DFT results

crystal  space group  case  theory  remark  result  lab value
μ-phase Ni7Ta6(10-11) surface  -  4.1 Å film  r2SCAN  -  N(E) within ~0.2 eV of EF 1.127 states/eV per atom  -
orthorhombic MnTiO4  Cccm  neutral vacant Ti site, 36-atom cell  HISS  doubtful  total spin moment ms of the cell 14 μ_B; largest on-site spin moment 2.777 μ_B  -
HFeO2  P1  -  HSE06  -  computed largest eigenvalue gap in the neighborhood of the Fermi level 3.305 eV; computed energy of the lowest unoccupied state relative to the highest occupied state 3.305 eV; largest on-site spin moment 4.185 μ_B  HFeO2 (Pnma): ordered moment 3.64 μB (for Fe, 64.8 K, neutron powder diffraction)
tetragonal Ga4CuY5(1 0 1) surface  P4/mmm  13.7 Å film  r2SCAN+SOC  doubtful: it includes the strain energy of another functional's geometry  surface energy σ 1.3 J/m^2  -
tetragonal lithium gallate(1 1 0) surface  I-42d  4.7 Å film  HISS  doubtful: it includes the strain energy of another functional's geometry  surface energy σ 1.4 J/m^2  -
LaBiO2Br2  P4mm  -  r2SCAN+D3(BJ)  -  V/N 21 Å³/atom  -
Ca4Au5In  P4/mmm  -  MS0  -  N(E) within ~0.2 eV of EF 0.524 states/eV per atom  -
tetragonal barium chromate(1 0 0) surface  I41/amd  7.8 Å film  PBEsol  -  electron affinity 4.2 eV  -
Ti5Pd3  P4/mmm  neutral Pd-on-Ti antisite (site 3 of 3), 32-atom cell  r2SCAN  -  mean outward relaxation of the nearest neighbours around the defect 0.010 Å; maximum change in position of a host atom 0.175 Å  -
TlGeF2Br  P-1  neutral Tl vacancy, 30-atom cell  r2SCAN+rVV10  -  mean outward relaxation of the nearest neighbours around the defect -0.054 Å; maximum change in position of a host atom 0.592 Å  -
monoclinic Sn3S3Se2Te  Cm  free-standing 2D crystal, 1 layer  r2SCAN+rVV10  doubtful: it includes the strain energy of another functional's geometry  formation enthalpy -0.4 eV per atom  -
MgAu6  P4/mmm  neutral Au vacancy (12-fold site), 28-atom cell, Mg-rich  vdW-DF-cx  doubtful: it includes the strain energy of another functional's geometry  defect formation enthalpy ΔHf 1.0 eV  -